First-principles data

[GGA-PBE] NaP2BiSe6 (P2_1, no. 4): enthalpy of formation = -0.36 eV/atom
[PBE+D3(BJ)] MoVS2Se2 (P3m1, no. 156), -1.2% biaxial strain in the (0001) plane: lattice constant a = 3.175 Å, c-axis lattice parameter = 12.21 Å, theoretical density = 5.750 g/cc, nearest-neighbor distance averaged over all atoms = 2.405 Å, minimum distance from Mo to its nearest neighbors = 2.393 Å, maximum first-shell bond length around molybdenum = 2.518 Å
[PET-OMat-S (machine-learned potential)] Ge9SnSi2 (Cm, no. 8), +4.5% uniaxial strain along [010]: E(ε) − E(0) = 14.45 meV atom⁻¹, uniaxial stress (tension positive) = 4.217 GPa
[GGA-PBE] Pb2Zr2N3F3 (Pmmm, no. 47), at 5 GPa: maximum first-shell bond length around fluorine = 2.293 Å, relative volume variation = -3.890 %
[HSE06@PBE] HInO2 (Pnnm, no. 58), on the lattice of HGaO2: computed minimum direct band gap = 5.236 eV; vs experimental value: HInO2 (Pmn21): optical gap 3.7 eV (at an unstated temperature, by diffuse reflectance, on a powder)
[GGA-PBEsol] B2 GdMg (Pm-3m, no. 221): ⟨v_F⟩ = 2.700 10⁵ m/s, highest spin magnetic moment among all atomic sites = 6.961 μ_B
[GGA-PBE] Co3InPbS2 (R-3m, no. 166) (remark: doubtful: the gap is so narrow that the bands may be inverted): effective mass of electrons = 1.58 m_e
[r²SCAN] ordered Hf0.5Ti0.5GeSi (F222, no. 22): electronic DOS in a window of about ±0.2 eV centered on the Fermi energy = 0.322 states/eV per atom
[PBE+D3] ordered Ge1.5Si1.5N4 (P-6, no. 174): effective mass of electrons = 0.41 m_e
[DFT-LDA] ScN (Fm-3m, no. 225), +1% uniaxial strain along [111]: electronic DOS in a window of about ±0.2 eV centered on the Fermi energy = 0.034 states/eV per atom, E(ε) − E(0) = 1.309 meV atom⁻¹, uniaxial stress (tension positive) = 4.158 GPa
[DFT-LDA] HfNbSi4 (F222, no. 22): computed E_gap = 0.00 eV
[B3PW91] InAl2As3 (P3m1, no. 156): computed minimum direct band gap = 2.020 eV